Computed values

According to PBE+D3(BJ), rhombohedral BiSbSe3 (space group R3m, #160) (under biaxial strain of -0.5% in the (0001) plane) has a volume of 27.1 Å³ per atom.
According to MACE-MPA-0 (machine-learned potential), rhombohedral AgCu3Ni2Sn2 (space group R3m, #160) (remark: without LO-TO splitting) has a top optical phonon of 193 cm⁻¹.
According to LDA, In2AlSb3 (space group C2221) (remark: doubtful: the gap is so narrow that the bands may be crossed or inverted) has a theoretical smallest direct gap of 0.067 eV.
According to GGA-PBE, monoclinic SnCSi2O8 (space group C2, #5) has a lattice constant a of 6.569 Å, a lattice constant b of 6.530 Å, a lattice constant c of 7.128 Å, a density of 3.421 g/cm³, a mean distance to the nearest neighbour of 1.566 Å and a β of the conventional cell of 90.19 °.
At the GLLB-SC level, monoclinic KNaH2Te2 (space group Pm, #6) (under uniaxial strain of +1.2% in the [010] direction) shows a hole mass (harmonic mean over directions) of 0.833 m_e.
According to rev-vdW-DF2, orthorhombic ordered GeS0.25Se0.75 (space group Pmm2, #25) (pressure: 1.5 GPa) has a lattice constant a of 3.948 Å, a lattice constant b of 3.979 Å, a lattice constant c of 10.99 Å, a density of 5.379 g/cm³, a mean distance to the nearest neighbour of 2.493 Å and a shortest distance from Ge to its first shell of neighbours of 2.378 Å.
At the rVV10 level, hexagonal WZrS2Te2 (space group P-6m2, #187) shows a density of states within about 0.2 eV of the Fermi level of 0.596 states/eV per atom.
At the GGA-PBEsol level, orthorhombic cobalt monosilicide (space group Pmmn, #59) shows a density of 6.638 g/cm³, a mean distance to the nearest neighbour of 2.322 Å, a lattice constant a of 2.708 Å, a lattice constant b of 3.390 Å, a lattice constant c of 4.742 Å and a mean distance from the Co site to its 10 nearest neighbours of 2.472 Å. Experiment gives CoSi (cubic, P213) a density of 6.6 g/cm³.
At the Stillinger-Weber (force field) level, trigonal ordered Hg0.5Zn0.5Se (space group P3m1, #156) (under uniaxial strain of +1% in the [0001] direction) shows a lowest optical phonon at the zone centre (negative if imaginary) of 57.58 cm⁻¹.
According to GGA-PBEsol, monoclinic Ge2SiN4 (space group P21/m, #11) has a theoretical band gap of 2.89 eV.
According to r²SCAN, Sr4FeNbO8 (space group Cmmm) has a largest spin moment on one atom of 4.120 μB.
According to LAK, trigonal Al2SSe2 (space group P3m1, #156) (pressure: 3 GPa) has a theoretical smallest direct gap of 1.789 eV.
At the GGA-PBEsol level, BaSrNiSbO6 (space group F-43m) shows a volume of 12.4 Å³ per atom.
According to GGA-PBE, monoclinic Ga5AlN6 (space group Cm, #8) (under biaxial strain of -1.5% in the (001) plane) has a hole mass (harmonic mean over directions) of 0.460 m_e, an energy relative to the unstrained cell of 5.875 meV/atom and a mean in-plane stress, positive in tension of -5.386 GPa.
According to rSCAN, trigonal PbSiC2 (space group P3m1, #156) has an energy of formation of 0.79 eV per atom.
At the GGA-PBE level, orthorhombic TiPtSi2 (space group Pmn21, #31) (under biaxial strain of +1.5% in the (001) plane) shows a density of states within about 0.2 eV of the Fermi level of 0.451 states/eV per atom, an energy relative to the unstrained cell of 4.694 meV/atom and a mean in-plane stress, positive in tension of 3.430 GPa.
At the r²SCAN level, W4MoCAs4 (space group P3m1) shows a density of states within about 0.2 eV of the Fermi level of 0.395 states/eV per atom.
According to r²SCAN, monoclinic AlBN2 (space group Cm, #8) (under biaxial strain of +1.6% in the (100) plane, other dimensions fixed) has a theoretical band gap of 3.42 eV.
According to LDA, CaCl2-type calcium bromide (space group Pnnm, #58) has a mean electronic relative permittivity of 3.369 and a long-wavelength refractive index (mean over directions) of 1.836.
According to r²SCAN, MgZn2Se3 (space group Imm2) (+4.5% uniaxial strain along [001], other dimensions held) has a mean distance to the nearest neighbour of 2.507 Å, a shortest distance from Se to its first shell of neighbours of 2.490 Å and a longest distance from Se to its first shell of neighbours of 2.614 Å.
According to GGA-PBE, orthorhombic TaNbO5 (space group Pmm2, #25) (under biaxial strain of +1% in the (100) plane) has a longest distance from Nb to its first shell of neighbours of 2.254 Å and a strain normal to the (100) plane of -0.726 %.
According to GGA-PBEsol, orthorhombic Fe3Co2 (space group Fmmm, #69) (under biaxial strain of +1% in the (100) plane) has a volume of 10.9 Å³ per atom.
At the r²SCAN+rVV10 level, Ba4Zr3SnO12 (space group Im-3m) (remark: doubtful: it includes the strain energy of another functional's geometry) shows an energy of formation of -3.42 eV per atom.
At the GFN1-xTB (tight binding) level, InGa5P6 (space group P3m1) shows a bulk modulus of 71 GPa.
At the GGA-PBE level, tetragonal ScIn2AlN4 (space group P-42m, #111) (fixed ScGa2AlN4 cell) (remark: doubtful) shows a hole mass (harmonic mean over directions) of 1.241 m_e.
At the r²SCAN level, Pt2AuAg (space group Pmm2) shows a density of states within about 0.2 eV of the Fermi level of 0.432 states/eV per atom and a mean Fermi velocity of 7.518 10⁵ m/s.
According to GGA-PBEsol, wurtzite boron nitride (under biaxial strain of -2.25% in the (0001) plane) has a volume of 5.6 Å³ per atom. Experiment gives unstrained BN (F-43m) a volume of 5.91 Å³/atom (diffraction).
According to GGA-PBE, La2CrO6 (space group I-42m) has a lattice constant a of 4.299 Å, a lattice constant c of 15.61 Å, a density of 4.903 g/cm³, a mean distance to the nearest neighbour of 2.000 Å, a shortest distance from La to its first shell of neighbours of 2.434 Å and a longest distance from La to its first shell of neighbours of 2.465 Å.
At the GGA-PBEsol level, tetragonal Sr2ZrHfO6 (space group P4/mcc, #124) (remark: doubtful) shows a hole mass (harmonic mean over directions) of 2.606 m_e.
According to GFN1-xTB (tight binding), orthorhombic AlB5N6 (space group Amm2, #38) (pressure: 1.5 GPa) has a mean electron mass of 0.88 electron masses.
At the r²SCAN level, Ti4Ni4GeSi3 (space group Pm) shows a density of states within about 0.4 eV of the Fermi level of 0.483 states/eV per atom.
At the GGA-PBEsol level, Mn3GaN (space group Pm-3m) shows a lattice constant a of 3.726 Å, a density of 7.978 g/cm³, a mean distance to the nearest neighbour of 2.017 Å, a shortest distance from N to its first shell of neighbours of 1.863 Å and a longest distance from N to its first shell of neighbours of 1.863 Å. Experiment gives Mn3GaN (Pm-3m) a = 3.903 Å (perovskite type, powder, 293 K).